Calculated properties

Task: estimate the GGA-PBE result for A-type Y2O3 (P-3m1, no. 164) (biaxially strained by +1% in the (11-20) plane).
Answer: calculated band gap 4.2 eV
Experiment gives unstrained Y2O3 (bixbyite, Ia-3) a band gap of 5.5 eV.

Task: estimate the GGA-PBE result for GeSiN2O (Cm, no. 8).
Answer: calculated band gap 3.6 eV

Q: What does HSE06@PBE give for TaSbO5 (P2/m)?
A: The calculated band gap is 2.2 eV.

Task: estimate the r²SCAN result for GaSc5N6 (P-6m2, no. 187) (uniaxial strain ∥ [0001]: -1.5%).
Answer: calculated band gap 1.4 eV

Q: What does HSE06@PBE give for In5GaAl2N8 (Cm, no. 8) (biaxially strained by -2.4% in the (001) plane)?
A: The calculated band gap is 1.6 eV.

Task: estimate the HSE06@PBE result for Zn4GeSiO8 (I-4).
Answer: calculated band gap 4.3 eV

Q: What does GGA-PBEsol give for CrTiHfN3 (Imm2, no. 44) (biaxially strained by -1% in the (001) plane)?
A: The calculated band gap is 0.0 eV.

Q: What does HSE06@PBE give for Ga3AlP3As (Cm, no. 8) (biaxially strained by +3% in the (001) plane)?
A: The calculated band gap is 1.7 eV.

Task: estimate the HSE result for InAl2F9 (P4/mmm) (at 6 GPa).
Answer: calculated band gap 7.5 eV

Q: What does HSE give for KLaTi2O6 (Fm-3m, no. 225)?
A: The calculated band gap is 3.2 eV.

Q: What does GGA-PBE give for Ag2InAlO4 (P-1) (C2/m order)?
A: The calculated band gap is 0.8 eV.

Task: estimate the GGA-PBE result for a two-dimensional (2D) nanosheet of TiCl2.
Answer: calculated band gap 0.0 eV

Task: estimate the GGA-PBEsol result for Li2AgSbO4 (P-6m2, no. 187).
Answer: calculated band gap 0.0 eV

Task: estimate the PBE0@PBE result for Mg2CdZnSe4 (Pm, no. 6).
Answer: calculated band gap 3.1 eV

Task: estimate the HSEsol result for 4H-PbI2.
Answer: calculated band gap 2.9 eV
When PbI2 (P63mc) is measured, the band gap is 2.49 eV (nanostructure, 27 nm, 4 K, band-edge exciton photoluminescence peak wavelength).

Task: estimate the r2SCANh+D4 result for Cu2In2S3Se (C2) (+0.5% uniaxial strain along [010]).
Answer: calculated band gap 0.9 eV
Measurements on CuInS1.5Se0.5 (alloy, I-42d) find a band gap of 1.3 eV (film, spray pyrolysis).